DFT results

compound & symmetry & case & method & remark & calculated minimum direct band gap [eV] & observed \\
\hline
2H-Ge & - & (10$\bar{1}$0) slab, 13.9 Å layer with hydrogen surface passivation & HSE06 & - & 1.256 & - \\
InGa3P4 & Cm & (010) surface, 9.8 Å film & PBE0@PBE & - & 2.766 & - \\
SnO$_2$ (tin oxide) & P$\bar{3}$m1, no. 164 & 2D form, 1-layer & HSE06@PBE & - & 4.701 & bulk SnO2 (tetragonal, P42/mnm): band gap 3.6 eV \\
InTe (indium telluride) & C2/m, no. 12 & (110) slab, slab thickness = 8.3 Å & PBE & - & 0.839 & bulk InTe (tetragonal TlSe-type, I4/mcm): band gap 0.4 eV (77 K, scanning tunnelling spectroscopy) \\
Si & - & - & LDA & - & 2.537 & smallest direct gap 3.48 eV \\
BiInSe$_3$ (bismuth indium selenide) & R3m, no. 160 & - & PBE+D3(BJ) & - & 0.769 & - \\
LiGaTe$_2$ (lithium gallium telluride) & - & (11$\bar{2}$0)-oriented film, around 11 Å in thickness, indices relative to the ordered structure's axes & HSEsol & - & 1.354 & - \\
InBPSb & P3m1 & (11-20) surface, 5.8 Å film & PBE0@PBE & - & 1.803 & - \\
CaBiS2F & P4/nmm & - & HSE06@PBE & doubtful: the k-points may have missed a band edge, or a crossing of bands & 1.159 & - \\
CuAlI$_4$ (copper aluminum iodide) & C2/m, no. 12 & 2D form, 1-layer & LDA & - & 0.763 & - \\
rock-salt RbBr & Fm$\bar{3}$m, no. 225 & (001) slab, slab thickness = 6.8 Å & PBE & - & 4.227 & bulk RbBr (rocksalt, Fm-3m): band gap 7.4 eV \\
A-type Lu2O3 & P-3m1 & (0001) surface, 17.2 Å film & HSE06@PBE & - & 5.668 & bulk Lu2O3 (Ia-3): band gap 5.5 eV \\
2H-PbI2 & P-3m1 & - & HSE06@PBE & - & 2.802 & band gap 2.55 eV (2H, single crystal, 4.5 K, extrapolated from n = 2, 3 exciton lines, E perpendicular to c, exciton series limit) \\
CdSb (cadmium antimonide) & Pbca, no. 61 & - & PBE & doubtful: the gap is so narrow that the bands may be crossed or inverted & 0.258 & - \\
cuprite (Cu$_2$O) & - & (111) slab, slab thickness = 9.8 Å & HSE03 & - & 1.634 & bulk Cu2O (Pn-3m): band gap 2.0 eV (bulk) \\
ScIn$_3$Te$_4$ (scandium indium telluride) & - & (100)-oriented film, ~8 Å thick & PW91 & - & 0.779 & - \\